Calculations on HfZr2VO8 (C222) with MACE-MPA-0 (machine-learned potential) yield a lowest Γ-point phonon frequency excluding acoustic modes (imaginary reported as negative) of -62.92 cm⁻¹.

With SevenNet-0 (machine-learned potential), we obtain for SnSiO<sub>4</sub> (Cmmm) a ΔE<sub>f</sub> of -2.04 eV/atom.

Calculations on MoO<sub>2</sub>Se (P4/mmm) (under an applied pressure of 15 GPa) with PET-OMat-S (machine-learned potential) yield an average volume per atom of 16.6 Å³ per atom.

Calculations on PdCo<sub>3</sub>Fe<sub>4</sub> (Cmmm) with DFT (PBE) yield an average volume per atom of 12.1 Å³ per atom.

With DFT (LDA), we obtain for Cd<sub>2</sub>SnPb<sub>2</sub>S<sub>5</sub> (R3m) a ΔE<sub>f</sub> of -0.57 eV/atom.

With DFT (PBE), we obtain for Ga<sub>2</sub>Au (I4/mcm) an average volume per atom of 18.7 Å³ per atom. Experiment gives Ga2Au (Fm-3m) a volume of 18.57 Å³/atom (diffraction).

With GW (G0W0 from PBEsol), we obtain for Zn<sub>3</sub>MgO<sub>4</sub> (P3m1) a calculated energy gap of 2.54 eV. In the lab, Zn3MgO4 (alloy, P63mc) shows a band gap of 3.83 eV (film, optical absorption).

With DFT (PBE), we obtain for Ag<sub>2</sub>S (Fm-3m) a length of lattice vector a of 6.240 angstrom, a D<sub>calc</sub> of 6.774 g/cm^3 and an average distance from each atom to its closest neighbor of 2.702 angstrom. Measurements on it find a = 6.269 Å (high argentite, cubic) and a density of 6.68 g/cm³ (I, hi-argentite, cubic, 873 K).